Simulation summary

HfPd6Al (space group Amm2); PBEsol; mean atomic volume: 15 Å³/atom
TaMoTiO6 (space group P-31c), +1.5% [11-20] uniaxial strain; PBEsol+DMFT; long-time d-shell moment in the paramagnet (maximum over sites): 2.763 μB; highest instantaneous on-site magnetic moment of the d electrons: 2.939 μB
HgZnO2 (space group R-3m), -1.6% biaxial strain in the (10-10) plane; PBEsol (remark: doubtful: a label or description may not fit the structure that was computed); mean atomic volume: 13 Å³/atom
MgH12TeO9 (space group R3); r²SCAN; mean atomic volume: 9 Å³/atom
weberite-type NbLa3O7 (space group Pnma), +2.4% (100) biaxial strain, out-of-plane dimension fixed; HSE06; calculated E_gap: 4.5 eV [experiment: unstrained NbLa3O7 (phase not stated): band gap 3.9 eV (powder)]
NiMnCeGe2 (space group I-4m2); LDA (remark: doubtful: it includes the strain energy of another functional's geometry); enthalpy of formation: -0.5 eV per atom
NbMo3Se2Te6 (space group P3m1); LDA (remark: doubtful: it includes the strain energy of another functional's geometry); enthalpy of formation: -0.4 eV per atom
GST124, 2D sheet, uniaxial strain of -1% parallel to the shortest primitive vector; LDA; harmonic mean of the directional hole effective masses: 0.229 m_0
C18H12Br4 (space group P-1), +2.4% (001) biaxial strain, out-of-plane dimension fixed; rVV10 (remark: doubtful); me*: 0.68 m_0
ZnTe (space group P6422), -3.6% biaxial strain in the (11-20) plane; HSE06; mean atomic volume: 25 Å³/atom [experiment: unstrained ZnTe (F-43m): volume 28.22 Å³/atom (diffraction)]
Al2NiCo (space group Fm-3m); GAM; mean atomic volume: 12 Å³/atom
AlCu2Ca (space group R-3m); r²SCAN; mean atomic volume: 19 Å³/atom
WNi2 (space group I4/mmm), on the lattice of NbNi2; PBEsol; near-Fermi-level density of states (DOS, window half-width ≈ 0.2 eV): 0.665 states/eV per atom; ⟨vF⟩: 1.702 10⁵ m/s; elastic constant C11: 219.9 GPa; elastic constant C12: 240.2 GPa; elastic constant C13: 145.3 GPa; elastic constant C33: 414.4 GPa
MgZnSn2As4 (space group Aem2); r2SCAN0; calculated E_gap: 1.4 eV
BaCaPt (space group P4/nmm); r²SCAN; lowest optical-branch frequency at the BZ center (negative for an imaginary mode): 36.03 cm⁻¹
FeLiN (space group Pmn21); PBEsol; unit cell dimension a: 2.847 angstrom; unit cell dimension b: 4.611 angstrom; unit-cell edge length c: 4.258 angstrom; D_calc: 4.563 g/cc; average nearest-neighbor distance: 1.864 angstrom
Bi7SbSe12 (space group Pm); PET-OMAD-S+D3(BJ) (machine-learned potential); lowest optical-branch frequency at the BZ center (negative for an imaginary mode): 27.46 cm⁻¹
Sn2PdY (space group P4/nmm); r²SCAN (remark: without LO-TO splitting); top zone-centre optical mode: 184 cm⁻¹
Al2NiRh (space group Pmma); r²SCAN; near-Fermi-level density of states (DOS, window half-width ≈ 0.2 eV): 0.429 states/eV per atom
Cu2TiHf3 (space group Amm2); HSE06 (remark: doubtful: it includes the strain energy of another functional's geometry); enthalpy of formation: -0.1 eV per atom
Pt4FeZr (space group F-43m); PBEsol; enthalpy of formation: -0.4 eV per atom
Pt2Ni7 (space group P-62m); PBEsol; transverse acoustic velocity vT in polycrystalline form: 1.928 km s⁻¹; Debye temperature (elastic): 285.6 K
PbGeSi4N8 (space group I-4); rSCAN; calculated E_gap: 2.1 eV
BiTlKH (space group P3m1); HSE06; calculated E_gap: 0.0 eV
Zn5NiSc6 (space group Immm); PET-OMat-S (machine-learned potential) (remark: without LO-TO splitting); top zone-centre optical mode: 234 cm⁻¹
Sn2Cr (space group P6222); v2-sregTM; magnetic moment: 0.9 Bohr magnetons per atom
WMoHfN3 (space group Imm2); PBEsol+DMFT; long-time d-shell moment in the paramagnet (maximum over sites): 0.170 μB; highest instantaneous on-site magnetic moment of the d electrons: 1.681 μB; quasiparticle mass renormalization: 1.090
Ir2FeHf3 (space group P4/mmm), -1.2% (001) biaxial strain; LDA; spin polarization around the Fermi energy: 9.53 %; largest on-site spin moment: 0.923 μB
sodium carbide (space group I41/acd); PBEsol; enthalpy of formation: 0.3 eV per atom [experiment: formation enthalpy 8.59 kJ/mol (at 298 K, from a table of selected values)]
MgPbSSe (space group R-3m); HSE06; mean atomic volume: 23 Å³/atom
1T-silicon ditelluride; TPSS; near-Fermi-level density of states (DOS, window half-width ≈ 0.2 eV): 0.473 states/eV per atom; ⟨vF⟩: 5.229 10⁵ m/s
fcc palladium; MEAM (force field); Debye temperature (elastic): 279.3 K [experiment: Debye temperature 275 K (fcc, 298 K, calorimetric)]